DFT (r2SCAN) gives Sb_Se (site 1 of 2) in trigonal MgZn5Se4Te2 (No. 157) (1 out of 12) a cell parameter a of 7.188 Å, a c of 6.858 Å, an average distance from the dopant site to its 4 nearest neighbors of 2.616 Å and a relative variation of the volume per atom of 1.251 %. DFT (r2SCAN) gives Ag substituting for Ga (site 1 of 3) in Ga7Te10 (R32) (1 in 14) a cell parameter a of 14.70 Å, a c of 17.84 Å, an average distance from the dopant site to its 4 nearest neighbors of 2.730 Å and a relative variation of the volume per atom of 0.274 %. DFT (r2SCAN) gives hexagonal Sr5Ga2Al3Sn (No. 187) a cell parameter a of 5.763 Å and a c of 10.72 Å. DFT (PBEsol) predicts that tetragonal KAuC2 (No. 123) has a cell parameter a of 4.230 Å, a c of 5.178 Å, a volumetric mass density of 4.661 g/cm3, an average nearest-neighbor distance of 1.879 Å and a mean nearest-neighbour (NN) distance of potassium for a coordination number of 8 of 3.056 Å. DFT (PBEsol) gives S_N (next to 2 Cr) in orthorhombic U2CrN3 (No. 71) (6.67% S-doped) a cell parameter a of 3.266 Å, a unit-cell parameter b of 3.739 Å, a c of 12.22 Å, an average distance from the dopant site to its 2 nearest neighbors of 2.055 Å and a relative variation of the volume per atom of 3.111 %. rev-vdW-DF2 predicts that triclinic BeSe8 (No. 1) (far configuration) (remark: doubtful) has a cell parameter a of 7.313 Å. DFT (PBEsol) predicts that tetragonal UCu2Si2 (No. 139) has a cell parameter a of 3.899 Å, a c of 9.939 Å, a volumetric mass density of 9.260 g/cm3, an average nearest-neighbor distance of 2.472 Å and a min. internuclear distance of 2.328 Å. Experimentally, it has a = 3.981, c = 9.939 Å (diffraction). r²SCAN+D3(BJ) predicts that Sc_Hf (4-fold site) in monoclinic ordered Hf0.5Zr0.5S1.5Te0.5 (No. 10) (1 out of 4) has a cell parameter a of 6.445 Å, a unit-cell parameter b of 3.698 Å, a c of 12.64 Å, an average distance from the dopant site to its 4 nearest neighbors of 2.572 Å and a relative variation of the volume per atom of 0.085 %. DFT (r2SCAN) gives Fe substituting for Mn in Mn4Ir7Ge6 (Im-3m) (1 in 8) (remark: not the ground state) a cell parameter a of 8.034 Å, an average distance from the dopant site to its 12 nearest neighbors of 2.843 Å and a relative variation of the volume per atom of -0.150 %. DFT (r2SCAN) predicts that tetragonal CrRh6Pd (No. 123) (remark: doubtful) has a cell parameter a of 3.810 Å, a c of 7.627 Å, a volumetric mass density of 11.64 g/cm3, an average nearest-neighbor distance of 2.669 Å and a mean nearest-neighbour (NN) distance of rhodium for a coordination number of 12 of 2.695 Å. DFT (r2SCAN) predicts that Br_Te (site 3 of 3) in orthorhombic Ag3VTe4 (No. 31) (1 out of 16) has a cell parameter a of 8.565 Å, a unit-cell parameter b of 7.780 Å, a c of 7.329 Å and a relative variation of the volume per atom of -0.767 %. DFT (r2SCAN) gives F_N in hexagonal NbMoN2 (No. 194) (6.25% F-doped) a cell parameter a of 2.909 Å, a c of 11.56 Å and a relative variation of the volume per atom of 1.396 %. DFT (r2SCAN) gives tetragonal Ta3Au (No. 123) a cell parameter a of 3.376 Å and a c of 6.244 Å. DFT (r2SCAN) gives Ge_Si in monoclinic Ba3Ga4Si2 (No. 12) (1 out of 6) a cell parameter a of 12.70 Å, a unit-cell parameter b of 4.315 Å, a c of 9.058 Å, an average distance from the dopant site to its 3 nearest neighbors of 2.539 Å and a relative variation of the volume per atom of 0.359 %. DFT (r2SCAN) predicts that Mn substituting for Co in CoSi (P21/c) (1 in 16) has a cell parameter a of 4.331 Å, a unit-cell parameter b of 4.352 Å, a c of 5.129 Å, an average distance from the dopant site to its 13 nearest neighbors of 2.523 Å and a relative variation of the volume per atom of 0.473 %. DFT (r2SCAN) predicts that trigonal TaCrGaC (No. 164) has a cell parameter a of 3.006 Å and a c of 12.89 Å. DFT (r2SCAN) predicts that trigonal Hf3Nb2Mo3C4 (No. 156) has a cell parameter a of 3.131 Å and a c of 19.96 Å. DFT (r2SCAN) gives trigonal Ru5RhPt2 (No. 156) a cell parameter a of 2.719 Å, a c of 17.51 Å, a volumetric mass density of 14.79 g/cm3, an average nearest-neighbor distance of 2.632 Å and a min. internuclear distance of 2.569 Å. hybrid DFT (HSE06) predicts that monoclinic FeNb2O6 (No. 12) has a cell parameter a of 9.818 Å, a unit-cell parameter b of 3.760 Å, a c of 6.646 Å, a volumetric mass density of 5.018 g/cm3, an average nearest-neighbor distance of 1.861 Å and a lattice parameter β (conventional cell) of 114.4 degrees. DFT (r2SCAN) predicts that O substituting for N (site 2 of 4) in Y3Sc4InN8 (P-4m2) (1 in 16) has a cell parameter a of 4.689 Å, a c of 9.298 Å, an average distance from the dopant site to its 6 nearest neighbors of 2.376 Å and a relative variation of the volume per atom of -0.351 %. DFT (r2SCAN) predicts that Sb_Sn in orthorhombic HfSnO4 (No. 65) (1 out of 8) has a cell parameter a of 6.791 Å, a unit-cell parameter b of 6.839 Å, a c of 3.210 Å, an average distance from the dopant site to its 6 nearest neighbors of 2.092 Å and a relative variation of the volume per atom of 0.561 %. DFT (PBEsol) gives wurtzite MnTe (No. 186) (remark: not the ground state) a cell parameter a of 4.442 Å, a c of 7.233 Å, a volumetric mass density of 4.904 g/cm3, an average nearest-neighbor distance of 2.716 Å and a min. internuclear distance of 2.716 Å. Experiment gives it a = 4.48, c = 7.32 Å (wurtzite, 298 K). Experiment gives MnTe (hexagonal, P63/mmc) a density of 6 g/cm³ (298 K). DFT (r2SCAN) predicts that vanadium at the silicon position in C54 TiSi2 (No. 70) (1 out of 24) has a cell parameter a of 4.778 Å, a unit-cell parameter b of 8.209 Å, a c of 8.581 Å, an average distance from the dopant site to its 10 nearest neighbors of 2.665 Å and a relative variation of the volume per atom of 0.470 %. DFT (r2SCAN) predicts that Y substituting for La in LaAlB2O6 (R-3) (1 in 4) has a cell parameter a of 4.776 Å, a c of 15.73 Å, an average distance from the dopant site to its 6 nearest neighbors of 2.350 Å and a relative variation of the volume per atom of -1.797 %. DFT (r2SCAN) predicts that tetragonal Hf4CuP (No. 124) has a cell parameter a of 6.430 Å, a c of 5.243 Å, a volumetric mass density of 12.38 g/cm3, an average nearest-neighbor distance of 2.700 Å and a min. internuclear distance of 2.622 Å. DFT (r2SCAN) predicts that ZnSe has a cell parameter a of 17.00 Å. When it is measured, a = 5.67 Å (zincblende, 300 K). DFT (r2SCAN) gives orthorhombic Ta5WMo6 (No. 71) a cell parameter a of 4.531 Å, a unit-cell parameter b of 6.410 Å and a c of 13.61 Å. DFT (r2SCAN) predicts that Sc8C3Se4O (R-3m) has a cell parameter a of 6.980 Å and a c of 18.24 Å. DFT (r2SCAN) predicts that ZrNbO4 (C2/m) has a cell parameter a of 13.45 Å, a unit-cell parameter b of 3.884 Å and a c of 6.869 Å. DFT (r2SCAN) predicts that tetragonal BaAu2GaSi (No. 129) has a cell parameter a of 4.574 Å, a c of 10.47 Å, a volumetric mass density of 9.534 g/cm3, an average nearest-neighbor distance of 2.774 Å and a min. internuclear distance of 2.556 Å. DFT (PBEsol) predicts that trigonal BeCdSeTe (No. 156) has a cell parameter a of 4.105 Å, a c of 6.847 Å, a volumetric mass density of 5.452 g/cm3, an average nearest-neighbor distance of 2.379 Å and a mean nearest-neighbour (NN) distance of cadmium for a coordination number of 4 of 2.650 Å. DFT (PBEsol) gives NdSbTe (P4/nmm) a cell parameter a of 4.311 Å, a c of 9.163 Å, a volumetric mass density of 7.676 g/cm3, an average nearest-neighbor distance of 3.118 Å and a min. internuclear distance of 3.048 Å. Experimentally, it has a = 4.312, c = 9.371 Å.